Simulation summary

| Crystal | Space group | System | Functional | Remark | Result | lab value |
|---|---|---|---|---|---|---|
| β-Fe2O3 | - | - | r2SCAN+U | - | formation energy from the elements -1.66 eV atom⁻¹ | Fe2O3 (trigonal, R-3c): formation enthalpy = -824 kJ/mol |
| In14Ga13Sn2P27 | Pm | - | r2SCANh | - | calculated band gap 0.63 eV | - |
| ThNi2Ir3 | P6/mmm | (20-21) facet, spin polarisation off | r²SCAN | - | γ_surf 2.33 J m-2 | - |
| delafossite AgScO2 | - | point defect Cd_Ag | derived from HSE06, and from the study of a defect (r2SCAN, against HSE06's band edges) | - | ionized donor formation energy with the Fermi level at the conduction band minimum 3.27 eV | - |
| YBiO | P4/nmm | - | r²SCAN | - | formation energy from the elements -2.34 eV atom⁻¹ | - |
| Ag2ZnSnTe4 | I-42m | face: (0 0 1) | r2SCAN+rVV10, with faces that a learned potential relaxed and DFT didn't | - | E_f (5 nm NP, from slabs relaxed by MLIP, not DFT) -0.112 eV atom⁻¹ | - |
| wolframite-type NiMoO4 | P2/c | - | r2SCAN+U+rVV10 | - | calculated smallest direct band-gap energy Eg,dir 2.53 eV; calculated Eg^SOC 2.42 eV | band gap = 1.7 eV (polycrystal, 295 K, optical reflectance edge) |
| Sc4Zr3Ta4C8 | C2/m | - | r²SCAN | - | V/N 15.1 Å3/atom | - |
| Ba7AgGa5Se15 | P31c | - | r2SCAN+rVV10 | - | bulk modulus K 34 GPa | - |
| Mn2Al3Si | P4mm | - | r²SCAN | - | D_calc 4.69 g cm⁻³; energy above the convex hull of competing phases 72 meV atom⁻¹; cohesive energy 3.87 eV atom⁻¹; density of states at the Fermi level 0.22 per eV per atom | - |
| La2Pt2O7 | Fd-3m | - | r²SCAN | - | V/N 13.3 Å3/atom | - |
| LiSc5Hf2(AsO4)8 | I-42m | - | r²SCAN | - | V/N 11.5 Å3/atom | - |
| Mn2TiN3 | P-3m1 | - | r²SCAN | - | D_calc 5.79 g cm⁻³; energy above the convex hull of competing phases 52 meV atom⁻¹; cohesive energy 5.24 eV atom⁻¹; density of states at the Fermi level 0.36 per eV per atom | - |
| Ca3Pr4C2Br10 | P-1 | - | r2SCAN+rVV10 | - | V/N 29.2 Å3/atom | - |
| BiSb3S6 | P21/m | - | HSE | - | calculated smallest direct band-gap energy Eg,dir 1.51 eV | - |
| Cu2O | C2/m | (1 0 0) facet | r2SCAN+U+rVV10 | may be polar | γ_surf 1.12 J m-2 | - |
| YNiSb2 | P4/nmm | - | r²SCAN | - | D_calc 7.28 g cm⁻³; energy above the convex hull of competing phases 74 meV atom⁻¹; cohesive energy 4.21 eV atom⁻¹; density of states at the Fermi level 0.56 per eV per atom | - |
| MnCo | P4/mmm | - | r²SCAN | - | shear modulus μ 87 GPa; tensile modulus 215 GPa | - |
| ReAl6 | Cmcm | (1 1 1) facet, slab: large | BEEF-vdW, on RPBE's structures | - | E_ads(Cl) from BEEF-vdW -1.64 eV; OH adsorption energy (BEEF-vdW) -1.62 eV; BEEF-vdW adsorption energy difference E_ads(Cl) − E_ads(OH) -0.02 eV | - |
| Na3AuTe2Br12 | P-1 | - | r2SCAN+rVV10 | - | bulk modulus K 13 GPa | - |
| RbTl3V2O7 | P3m1 | - | r²SCAN | - | V/N 18.5 Å3/atom | - |
| La12CoNi9Ir2Al12 | Pm | (0 0 1) facet | r²SCAN | - | r2SCAN E_ads(CH4, molecular) -0.11 eV | - |
| CdSiTe3 | P42/mnm | - | r2SCAN+rVV10 | - | formation energy from the elements -0.23 eV atom⁻¹ | - |
| Ir2GaGe2 | P-4c2 | (102) surface | r²SCAN | - | γ_surf 0.83 J m-2 | - |
| Sc4TeS2 | Cmcm | - | r²SCAN | - | net spin moment 0.00 μB/atom | - |
| Mn15Ni47BeB | Imm2 | - | GGA-PBEsol | - | formation energy from the elements -0.06 eV atom⁻¹ | - |
| Sr5Ge2Te2 | Cmce | neutral Te vacancy, Te-rich | r2SCAN+rVV10 | - | energy of formation 4.56 eV | - |
| Pb2MnO4 | P42/mbc | - | r2SCAN+U | - | bulk modulus K 71 GPa | - |
| Ti5CN3 | P1 | - | r²SCAN | - | Wulff shape elongation 1; equilibrium crystal shape (ECS) flatness 1.01; percentage area of the main crystallographic form in the equilibrium habit 34 %; area-weighted mean surface energy from the Wulff construction 1.76 J m-2; E_f of a 5 nm nanoparticle -1.437 eV atom⁻¹; degree of sphericity of the equilibrium crystal habit 0.81 | - |
| AgCuGaBS4 | Pc | (010) surface | r2SCAN+rVV10 | - | γ_surf 0.45 J m-2 | - |
| CsTaW3Se2S6 | P63/mmc | - | r2SCAN+rVV10 | - | bulk modulus K 40 GPa | - |
| Pt2Ge | P-3 | - | r²SCAN | - | net spin moment 0.00 μB/atom | - |